Task: estimate the PBE+D3(BJ) result for ordered ZnS0.5Se0.5 (P-4m2).
Answer: harmonic mean of the directional hole effective masses 0.310 m0

Q: What does rev-vdW-DF2 give for CdMgGe2O4 (P4mm)?
A: The calculated energy band gap is 0.57 eV.

Q: What does PET-MAD-S 1.6 (machine-learned potential) give for Sc2CN (P4/mmm)?
A: The bulk modulus K is 169 GPa.

Q: What does DFT-PBE give for NaCl-type SnSe (biaxially strained by +2.4% in the (110) plane, cell otherwise fixed)?
A: The mean distance to the closest neighbouring atom is 3.065 Å, the shortest center-to-vertex distance in the Sn coordination polyhedron is 3.065 Å and the maximum distance from Sn to its first-shell neighbors is 3.101 Å.

In experiments on Ga0.75Al0.25As (alloy, F-43m), the band gap is 1.81 eV (film, 300 K, direct, reflectivity).
Q: What does DFT-PBE give for ordered Ga0.75Al0.25As (R3m)?
A: The calculated energy band gap is 0.70 eV.

Q: What does HSE06@PBE give for an isolated sheet of ordered Cd0.5Mg0.5Cl2?
A: The conduction band minimum below the vacuum level is 3.45 eV.

Experiment gives TlI (Pm-3m) a volume of 36.99 Å³/atom (diffraction).
Task: estimate the DFT (LDA) result for TlI (F-43m).
Answer: volume 53.8 Å^3/atom

Q: What does MACE-MPA-0+D3(BJ) (machine-learned potential) give for Hf2S3Se (P3m1) (+1.12% shear strain between [0001] and [11-20])?
A: The total energy per atom referenced to zero strain is 0.060 meV atom⁻¹ and the shear stress is 0.080 GPa.